Simulation summary

PBE+rVV10L gives the (010) orthorhombic WMoGeSi3 surface [Amm2, #38] (film thickness 9.1 Å) a work function of 4.38 eV. PBEsol gives the (001) rock-salt tantalum monocarbide surface (film thickness 8.9 Å) a work function of 3.61 eV. Experimentally, the (001) surface of TaC (Fm-3m) has a work function of 4.3 eV ((001) face, experiment quoted from Aizawa). r²SCAN predicts that the (010) surface of MoGeO4 [Cmmm] (6.7 Å film) (remark: not the ground state) has a work function of 5.50 eV. PBEsol gives the (10-10) hexagonal TaCr2 surface [P63/mmc, #194] (film thickness 12.6 Å) (remark: doubtful) a work function of 4.38 eV. PBE gives the (10-10) hexagonal tantalum mononitride surface [P-62m, #189] (film thickness 10.6 Å) a work function of 3.83 eV. Experiment gives TaN (phase not stated) a work function of 4.3 eV (film, approximate, gate metal). PBEsol gives the (110) surface of L10 PdAu [P4/mmm] (6.0 Å film) a work function of 5.45 eV. r²SCAN predicts that the (110) cubic PbGe surface [F-43m, #216] (film thickness 9.1 Å) has a work function of 4.42 eV. revPBE+D3(BJ) predicts that the (11-20) rhombohedral Ag2In surface [R3m, #160] (film thickness 9.1 Å) has a work function of 3.90 eV. PBE+D3(BJ) gives the (11-20) rhombohedral SrCu2Ga surface [R-3m, #166] (film thickness 8.5 Å) a work function of 3.54 eV. RPBE gives the (001) surface of MnP-type NiSi [Pnma] (11.3 Å film) a work function of 4.19 eV. Experiment gives NiSi (Pnma) a work function of 4.84 eV. PBE gives the (001) cubic copper disulfide surface [Pa-3, #205] (film thickness 8.7 Å) a work function of 5.18 eV. optB88-vdW gives the (110) tetragonal Al2MnCu surface [P4/mmm, #123] (film thickness 4.0 Å) a work function of 4.34 eV. RPBE predicts that a free-standing 2D crystal of trigonal VSSe [P3m1, #156] (1-layer-thick film) (remark: doubtful) has a work function of 5.32 eV. PBEsol predicts that a (100)-oriented surface of vanadium dioxide(R) (film thickness 6.8 Å) has a work function of 5.68 eV. Experimentally, VO2 (P21/c) has a work function of 4.81 eV. PW91 predicts that the (010) beta-iron monoboride surface (film thickness 8.8 Å) has a work function of 4.79 eV. Measurements on FeB (Pnma) find a work function of 3.6 eV. PBEsol predicts that the (001) bcc indium surface (film thickness 13.3 Å) has a work function of 3.67 eV. As measured, In (I4/mmm) has a work function of 4.09 eV (polycrystal, photoelectric effect).